First-principles data

## La₄N₂Se₃ (C2/m)
PBE results
volume: 27 Å³ per atom

## CaCoV2O5 (C2221)
r2SCAN+U results
largest atomic moment: 2.53 μB
magnetisation: 0.00 T
lead of parallel spins over the best other order: -4 meV per magnetic atom

## Mn(HCO₃)₂ (manganese bicarbonate) (C2/c)
r2SCAN+U+rVV10 results
largest atomic moment: 4.34 μB
magnetisation: 0.00 T
lead of parallel spins over the best other order: -5.5 meV per magnetic atom

## NaIrO₃ (Imma)
r²SCAN results
volume: 11 Å³ per atom

## ScMoO₃ (R3c)
r2SCAN+U results
theoretical band gap: 3.3 eV

## TlNiCoSe2 (I-4m2)
r2SCAN+rVV10 results
magnetic moment: 0.0 μB per atom

## KCaCl₃ (potassium calcium chloride) (Pnma)
r2SCAN+rVV10 results
volume: 28 Å³ per atom

## EuIrGa (Pnma)
r²SCAN results
magnetic moment: 2.3 μB per atom

## Ag₂SrSiSe₄ (I4̄2m)
HSE06 results
theoretical band gap: 0.9 eV

## PdRhO4 (Pmmm)
PBEsol results
density: 7.26 g/cm³
states at Fermi level: 0.77 per eV per atom

## TaWC2 (R3m)
r²SCAN results
formation energy: -0.3 eV per atom

## Sm₂Pt₂Cd (P4/mbm), element: H
PBE results
mean binding energy of the H that fills it: 0.12 eV

## SrMn₂O₄ (I4₁/a)
r²SCAN results
density: 4.98 g/cm³
energy above competing phases: 20 meV/atom
cohesive energy: 5.23 eV/atom

## Cs₃BAs₂ (C2/c)
r²SCAN results
density: 3.90 g/cm³
energy above competing phases: -74 meV/atom
cohesive energy: 2.87 eV/atom
experiment: Cs3BAs2 (monoclinic): density 3.929 g/cm³ (single crystal, X-ray density)

## defect chalcopyrite CdAl₂Te₄ (I4̄)
PBE results
density: 4.76 g/cm³
energy above competing phases: -11 meV/atom
cohesive energy: 2.94 eV/atom
experiment: density 5.1 g/cm³ (defect chalcopyrite, structure assignment uncertain)

## LiCoCl₄ (P2/c)
r2SCAN+rVV10 results
volume: 19 Å³ per atom

## Re₄CoAl₃ (P4/mmm)
r²SCAN results
volume: 14 Å³ per atom

## zircon-type BVO, temperature: 1200
PET-MAD corrected by r2SCAN, by classical dynamics at 300 K results
linear thermal expansion at 300 K in dynamics under a potential corrected by DFT: 9.8 10⁻⁶/K

## KHSiO₃ (Cmce)
DD-r2SCANH results
theoretical band gap: 9.3 eV

## ScCrV2O6 (R3)
r2SCAN+U results
theoretical least direct gap: 1.36 eV

## ordered MgSn₀.₅Ge₀.₅P₂ (I4̄)
r2SCANh results
formation energy: -0.4 eV per atom

## Er₂RhIr (P4/mmm), element: H
r²SCAN results
remark: 4f levels left out
mean binding energy of H in the voids: 0.38 eV per atom
swelling on filling with H: 4.5 %
H atoms taken up per formula unit: 1
energy above rivals once filled with H: 39 meV per atom
volume that each H atom adds: 3.4 Å³

## K₃BP₂ (Immm)
PBE results
formation energy: -0.4 eV per atom

## garnet-type Na₁.₅Li₁.₅CrF₆
r2SCAN+U results
theoretical least direct gap: 4.24 eV

## V₃CoB₂ (Pmm2)
r²SCAN results
largest atomic moment: 1.56 μB
magnetisation: 0.42 T
size of the spin polarisation at Fermi level: 54 %
lead of parallel spins over the best other order: 21 meV per magnetic atom

## UMo₂B₆ (Immm)
r²SCAN results
theoretical band gap: 0.0 eV

## elpasolite Rb2NaAlF6 (Fm-3m)
r2SCAN+rVV10 results
volume: 14 Å³ per atom

## InSnSe₂ (R3m)
vdW-DF-cx results
volume: 29 Å³ per atom

## berlinite (AlPO4) (P3121)
r²SCAN results
shear modulus: 33 GPa
Young's modulus: 75 GPa
experiment: shear modulus 33 GPa (berlinite, 298 K, isotropic average, constant electric field)

## MnPdSb (P4/nmm)
r²SCAN results
energy above competing phases: 80 meV/atom
states at Fermi level: 0.32 per eV per atom

## ordered AuBr₀.₇₅Cl₀.₂₅ (Imm2)
HSE06 results
theoretical least direct gap: 2.55 eV

## Ag₃NSeO₃ (R3c)
a Pourbaix diagram (r2SCAN, with tabulated energies of ions and oxides) results
largest share of its atoms other than O and H that dissolve or leave as gas at pH 7 from −0.7 to 0.7 V: 40 %
volume of the solids with oxygen that it turns into where it is least stable at pH 7 from −0.7 to 0.7 V, over its own: 0.0
largest driving force to decompose in water at pH 7 from −0.7 to 0.7 V: 2.07 eV per atom